Computed values

According to r²SCAN, Li3(OH)2I (space group No. 59) has a r2SCAN electronic dielectric constant of 2.69.
At the r²SCAN level, CaZn2AsP (space group No. 156) shows a r2SCAN electronic dielectric constant of 10.20.
At the r²SCAN level, SrAu2O4 (space group No. 88) shows a r2SCAN electronic dielectric constant of 5.84.
At the r²SCAN level, Cs2TlBiCl6 (space group Fm-3m) shows a r2SCAN electronic dielectric constant of 3.64.
According to r²SCAN, TlAu(SO4)2 (space group No. 12) has a r2SCAN electronic dielectric constant of 3.89.
According to r²SCAN, K2TeBr2Cl4 (space group No. 87) has a r2SCAN electronic dielectric constant of 3.52.
At the r²SCAN level, HgF2 (space group No. 225) shows a r2SCAN electronic dielectric constant of 3.39.
At the r²SCAN level, Cs2MoS4 (space group No. 62) shows a r2SCAN electronic dielectric constant of 4.01.
At the r²SCAN level, CaMg2As2 (space group No. 164) shows a r2SCAN electronic dielectric constant of 7.67.
According to r²SCAN, SnSiO4 (space group I41/a) has a r2SCAN electronic dielectric constant of 4.01.
According to r²SCAN, SrMg2N2 (space group No. 194) has a r2SCAN electronic dielectric constant of 5.40.
According to r²SCAN, Cs3Ag3As2 (space group No. 166) has a r2SCAN electronic dielectric constant of 6.52.
At the r²SCAN level, RbNaTa2O6 (space group No. 38) shows a r2SCAN electronic dielectric constant of 4.74.
At the r²SCAN level, Tl2CaS2 (space group No. 164) shows a r2SCAN electronic dielectric constant of 6.33.
At the r²SCAN level, Cs2AgSbBr6 double perovskite (space group Fm-3m) shows a r2SCAN electronic dielectric constant of 5.10.
At the r²SCAN level, TiWO2(PO4)2 (space group No. 7) shows a r2SCAN electronic dielectric constant of 4.02.
At the r²SCAN level, Ba4BN3H2 (space group No. 166) shows a r2SCAN electronic dielectric constant of 4.64.
At the r²SCAN level, Ca2HgAsP (space group No. 36) shows a r2SCAN electronic dielectric constant of 10.32.
According to r²SCAN, chalcopyrite CdSiAs2 has a r2SCAN electronic dielectric constant of 11.44. In the lab, it shows an electronic permittivity of 11.6 (in the basal plane).
According to r²SCAN, Cs2AgGeCl5 (space group No. 8) has a r2SCAN electronic dielectric constant of 3.49.
According to r²SCAN, antifluorite Mg2Ge has a r2SCAN electronic dielectric constant of 13.03. Measurements on Mg2Ge (Fm-3m) find an electronic permittivity of 13.9.
According to r²SCAN, K2SnAs2 (space group No. 72) has a r2SCAN electronic dielectric constant of 6.06.
According to r²SCAN, Mg2GeO4 (space group No. 227) has a r2SCAN electronic dielectric constant of 3.16.
According to r²SCAN, Cs2NaBiBr6 (space group No. 225) has a r2SCAN electronic dielectric constant of 3.35.
According to r²SCAN, CsF3 (space group No. 166) has a r2SCAN electronic dielectric constant of 2.67.
At the r²SCAN level, BiTeI (space group No. 156) shows a r2SCAN electronic dielectric constant of 12.18. As measured, it has an electronic permittivity of 19 (in the basal plane).
At the r²SCAN level, ZnGeSbP (space group No. 9) shows a r2SCAN electronic dielectric constant of 14.30.
At the r²SCAN level, LiLa2SbO6 (space group No. 12) shows a r2SCAN electronic dielectric constant of 4.22.
According to r²SCAN, Ag2ZnCl4 (space group No. 121) has a r2SCAN electronic dielectric constant of 3.18.
According to r²SCAN, tetragonal BaO2 (space group I4/mmm) has a r2SCAN electronic dielectric constant of 3.38.
According to r²SCAN, Sr(SCN)2 (space group No. 115) has a r2SCAN electronic dielectric constant of 3.06.
At the r²SCAN level, Sc2WO6 (space group No. 18) shows a r2SCAN electronic dielectric constant of 4.85.